Formula  Symmetry  Case  Theory  Remark  Result  measured
Pb2Zr3O8  C2/m  -  hybrid DFT (HSE06)  -  calculated least direct gap 4.56 eV  -
trigonal AgI$_2$Li  P3m1, trigonal  -  r2SCAN+rVV10  -  volume 33.5 Å³ per atom  -
monoclinic InN$_4$PZn$_2$  Pc, monoclinic  -  DFT (r2SCAN)  -  volume 11.6 Å³ per atom  -
monoclinic C$_5$Ta$_5$Zr  C2/m, monoclinic  -  DFT (r2SCAN)  -  density 13.03 g/cm³; energy above competing phases 41 meV/atom; cohesive energy 8.34 eV/atom; states at Fermi level 0.29 per eV per atom  -
tetragonal CaCu$_{12}$  I4/mmm, tetragonal  -  DFT (r2SCAN)  -  calculated band gap 0.00 eV  -
KHo2CuSe4  Cmcm  -  DFT (r2SCAN)  -  volume 25.2 Å³ per atom  volume 25.16 Å³/atom (diffraction)
monoclinic FeLu$_{12}$O$_{28}$Ta$_3$  C2, monoclinic  -  DFT (r2SCAN)  the magnetic order is undecided  net moment 0.07 μB per atom  -
(111)-oriented cubic CoSiV$_6$ surface  Pm$\bar{3}$, cubic  spin polarisation off  DFT (r2SCAN)  -  surface energy 2.80 J/m²  -
Ru2Zn2B  Cmcm  -  DFT (r2SCAN)  the magnetic order is undecided  net moment 0.00 μB per atom  -
ThNiSi  I41md  -  DFT (r2SCAN)  -  density 9.09 g/cm³; energy above competing phases -36 meV/atom; cohesive energy 5.92 eV/atom; states at Fermi level 0.77 per eV per atom  -
benitoite-type BaO$_9$Si$_3$Ti  -  spin polarisation off  r2SCAN+U  -  volume 13.4 Å³ per atom  BaO9Si3Ti (P-6c2): volume 13.31 Å³/atom (diffraction)
trigonal In$_{36}$NiSe$_{18}$Te$_{17}$  P3m1, trigonal  -  r2SCAN+rVV10  -  shear modulus 14 GPa; Young's modulus 35 GPa  -
Mn2FeSn  Imm2  (110) surface  DFT (r2SCAN)  -  surface energy 1.35 J/m²  -
orthorhombic ordered Sc$_{0.5}$Al$_{0.5}$N  Pmc2$_1$, orthorhombic  -  DFT (r2SCAN)  -  bulk modulus 159 GPa  -
monoclinic PbS$_3$  P2$_1$/m, monoclinic  -  DFT (r2SCAN)  -  net moment 0.00 μB per atom  -
rhombohedral Ga$_4$HgSb$_4$Te  R3m, rhombohedral  -  r2SCAN+rVV10  -  density 6.15 g/cm³; energy above competing phases 15 meV/atom; cohesive energy 2.85 eV/atom  -
Cu3Ge  Pm-3m  (221) surface  DFT (r2SCAN)  -  work function 4.61 eV  Cu3Ge (Pmmn): work function 4.47 eV (epitaxial film on sapphire, average value, Kelvin probe force microscopy)
rhombohedral Ge$_2$HfTe$_4$  R$\bar{3}$m, rhombohedral  -  r2SCAN+rVV10  -  volume 29.3 Å³ per atom  -
AuZn7Ge8As12P4  P1  -  DFT (r2SCAN)  -  volume 22.0 Å³ per atom  -
ZnAl2Te4  I-4  (102) surface, against: ZnTe  r2SCAN+rVV10  -  semilocal ionisation energy 5.75 eV; semilocal electron affinity 3.70 eV  -
monoclinic Ga$_2$Te$_3$  Cc, monoclinic  -  the study of doping limits (r2SCAN+rVV10, against HSE06's band edges)  -  n-type doping limit below the conduction-band bottom 0.203 eV; p-type doping limit above the valence-band top -0.24 eV  -
monoclinic O$_8$Ta$_2$Zn$_3$  C2/c, monoclinic  -  an optimally tuned hybrid (PBE-based)  -  tuned share of exact exchange at short range 25.9 %; spread of the Wannier function that it's tuned on 1.02 Å²  -
Mg2GaPN4  Pmn21  -  r2SCANh  -  energy of formation -0.99 eV per atom  -
hexagonal Ag$_4$LaMg$_6$  P$\bar{6}$m2, hexagonal  -  DFT (r2SCAN)  -  calculated band gap 0.00 eV  -